{"formula": "MgTe", "sg": "F-43m", "case": "neutral Cu at an interstitial site, supercell of 32 atoms", "xc": "WC", "calculated max. energy gap near EF [eV]": 2.234, "calculated E_LUMO − E_HOMO [eV]": 0.000, "measured": "undoped MgTe (F-43m): band gap = 3.67 eV (2 K)"}
{"formula": "H4CdZnO4", "sg": "P2/m", "xc": "LDA", "calculated max. energy gap near EF [eV]": 1.818, "calculated E_LUMO − E_HOMO [eV]": 1.818}
{"formula": "ZrSeS2", "case": "Hf on the Zr site (next to 4 S and 4 Se) in a sheet, on 1 of 8 sublattice sites", "xc": "GGA-PBEsol", "calculated max. energy gap near EF [eV]": 0.706, "calculated E_LUMO − E_HOMO [eV]": 0.706}
{"formula": "cubic perovskite CdCsF3", "sg": "Pm-3m", "case": "O on the F site, doped with 8.33% oxygen", "xc": "HSEsol", "remark": "doubtful", "calculated max. energy gap near EF [eV]": 2.324}